Calculated properties

HSE06+D3 gives In4Ga2Se5S in P3m1 (at 8 GPa) a calculated min. direct gap of 1.576 eV and a reciprocal of the direction-averaged inverse hole effective mass of 0.306 m_e. PET-MAD-S 1.6 (machine-learned potential) gives Y2As in P4/nmm an E_form of -1.08 eV per atom. HSEsol gives Se in R-3m a calculated E_gap of 0.00 eV. Experiment gives Se (trigonal) a band gap of 1.8 eV (300 K, direct). LDA gives bromoform (CHBr3) in P63 (at a pressure of 4.5 GPa) (remark: without LO-TO splitting) a highest optical phonon frequency at Γ of 3136 1/cm. PBEsol predicts that CoTi in Pm-3m (-3.6% strain along the [111] axis, no transverse cell relaxation) has an average distance from each atom to its closest neighbor of 2.451 angstrom, a minimum first-shell coordination distance d_min of Ti of 2.451 angstrom and a longest Ti–neighbour distance in the first coordination sphere of 2.532 angstrom. PBEsol gives AlMo5W4 in P4/mmm a B0 of 264 GPa. r²SCAN+D3(BJ) gives NbSSe5Sn2 in Cm a Nb-site bond length averaged over the 6 nearest neighbours of 2.575 angstrom. r²SCAN gives Co5Mo2Rh in Amm2 (under biaxial strain of +2% in the (010) plane) a density of states within about 0.2 eV of the Fermi energy of 0.629 states/eV per atom, a spin polarisation in the vicinity of the Fermi level of 17.11 % and a largest local magnetic moment (spin contribution) of 1.036 μ_B. HSE06 predicts that Ag6InSb in I4/mmm has an E_form of 0.00 eV per atom. PBEsol gives CGe6Pb3 in R3m an E_form of 0.38 eV per atom. PET-OMAD-S (machine-learned potential) predicts that BeGeNa2Sb2 in P3m1 (remark: without LO-TO splitting) has a highest optical phonon frequency at Γ of 549 1/cm. HSE06 gives ZnAl4P4S in R3m a calculated E_gap of 2.31 eV. AM05 gives Fe4MnPt3 in Pmmm (remark: doubtful: it includes the strain energy of another functional's geometry) an E_form of -0.05 eV per atom. r²SCAN gives PbCdTe2 in C2/m a ρ of 7.597 g/cc, an average distance from each atom to its closest neighbor of 3.053 angstrom, an a of 7.704 angstrom, a unit cell dimension b of 13.43 angstrom, a lattice constant c of 7.686 angstrom and a β (conventional cell) of 108.5 degrees. r²SCAN gives Br3I3K2S in Fmm2 a median energy of optical transitions of 2.777 eV. r²SCAN gives ordered Ba0.5Sr0.5Ga in C2 a density of states within about 0.4 eV of the Fermi energy of 0.634 states/eV per atom and a total energy with respect to the Cmcm-ordered phase of 3.592 meV atom⁻¹. r²SCAN predicts that rock-salt BaO in Fm-3m (+1.5% shear deformation between [001] and [110]) (remark: doubtful) has a reciprocal of the direction-averaged inverse hole effective mass of 1.014 m_e. LDA predicts that Mo6NbW in P4/mmm has a calculated E_gap of 0.00 eV. r²SCAN predicts that Mg3MoN4 in Pmn21 (under biaxial strain of -0.75% in the (010) plane) (remark: doubtful) has a me* of 2.20 m_e. N12 predicts that full-Heusler HfNi2Sn in Fm-3m has a mean atomic volume of 14.9 Å³ per atom. In the lab, HfNi2Sn (Fm-3m) shows a volume of 15.19 Å³/atom (diffraction). r²SCAN gives LiSnYb in P-6m2 a ρ of 6.893 g/cc, an average distance from each atom to its closest neighbor of 2.942 angstrom, an a of 4.844 angstrom, a lattice constant c of 10.62 angstrom and a Sn-site bond length averaged over the 3 nearest neighbours of 2.830 angstrom. HSE06 predicts that As2Ge in Pa-3 has a calculated E_gap of 0.00 eV. As measured, As2Ge (Pbam) has a band gap of 1.06 eV. r²SCAN gives Al8IrNi2Rh4Ru in Imm2 a mean atomic volume of 12.9 Å³ per atom. r²SCAN+rVV10 predicts that Hf2FeSi in Pmmn has a density of states within about 0.2 eV of the Fermi energy of 0.761 states/eV per atom, a spin polarisation in the vicinity of the Fermi level of -23.13 % and a largest local magnetic moment (spin contribution) of 1.899 μ_B.